[PET-OMAD-S (machine-learned potential)] Hg4 S3 Te1 (P-43m, #215): polycrystalline transverse sound velocity = 1.345 km/s, Debye temperature from elastic wave velocities = 149.6 K
[PBE+D3(BJ)] Al1 As2 B1 (P-4m2, #115), (001) biaxial strain, ε = +1%: CBM effective mass = 0.21 m_e
[rev-vdW-DF2] C3 Ti2 Zr1 (P-3m1, #164): calculated band gap = 0.00 eV
[GW (G0W0 from PBE)] lithium fluoride (LiF), under an applied pressure of 12 GPa: calculated band gap = 15.16 eV [lab value: LiF (Fm-3m) at ambient pressure: band gap = 14.2 eV (bulk)]
[r²SCAN] cubic niobium carbide, +3% (001) biaxial strain, out-of-plane dimension fixed: basal-plane ρλ = 7.486 10⁻¹⁶ Ω m², ρλ along the c-axis = 7.257 10⁻¹⁶ Ω m², strain energy = 45.96 meV per atom, mean in-plane normal stress in the tension-positive convention = 20.11 GPa
[r²SCAN] Zr2AlN MAX phase: V/N = 16.4 A^3/atom
[r²SCAN] Cd4 S3 Se1 (P-43m, #215): V/N = 26.1 A^3/atom
[MACE-MPA-0 (machine-learned potential)] HfSiC2 (P3m1) (remark: doubtful: it relaxed to a cell whose proportions differ from the given one's by over 8%): lowest optical-branch frequency at the BZ center (negative for an imaginary mode) = 162.8 cm-1
[r²SCAN] AlB2-type zirconium diboride (P6/mmm, #191): ρλ along the c-axis = 25.43 10⁻¹⁶ Ω m²
[LDA] Al2 Ir1 Pt1 (P4/mmm, #123): N(E) within ~0.2 eV of EF = 0.223 states/eV per atom, mean Fermi speed = 9.099 10⁵ m/s
[GGA-PBEsol] MgTe (Cmc21): hole eff. mass (directional harmonic avg.) = 0.444 m_e, Voigt–Reuss–Hill shear modulus = 11.14 GPa, E_Hill = 30.34 GPa, Voigt-Reuss-Hill Poisson ratio ν_VRH = 0.361, isotropic aggregate VP = 3.686 km/s, polycrystalline transverse sound velocity = 1.718 km/s
[GGA-PBEsol] zinc-blende ZnS (F-43m), -2.4% uniaxial strain along [111]: lowest optical-branch frequency at the BZ center (negative for an imaginary mode) = 285.9 cm-1, average κL at 300 K = 44.14 W/(m·K), in-plane (⊥ c) lattice thermal conductivity at 300 K = 45.30 W/(m·K), κph ∥ c at 300 K = 41.82 W/(m·K), Tr(κL)/3 at 300 K with zero isotopic mass variance = 51.59 W/(m·K) [lab value: unstrained ZnS (F-43m): thermal conductivity = 27 W/(m K) (m-ZnS grade); unstrained ZnS (sphalerite, F-43m): thermal conductivity = 26.6 W/(m K) (single crystal, 273 K); unstrained ZnS (zincblende, F-43m): thermal conductivity = 0.26 W/(cm K), or 26 W/(m K) (300 K)]
[AM05] LiPN2 (I-42d), -1% uniaxial strain along [100]: V/N = 9.3 A^3/atom [lab value: unstrained LiPN2 (I-42d): volume = 9.31 Å³/atom (diffraction)]
[r²SCAN] HfMoVC2 (R3m) (remark: without LO-TO splitting): top zone-centre optical mode = 668 cm-1
[GLLB-SC] wurtzite ZnO (P63mc), at 2 GPa: hole eff. mass (directional harmonic avg.) = 0.674 m_e [lab value: ZnO (wurtzite, P63mc) at ambient pressure: hole mass = 0.59 m_e (single value)]
[GGA-PBEsol] TaV2CN2 (P3m1): formation energy = -0.93 eV/atom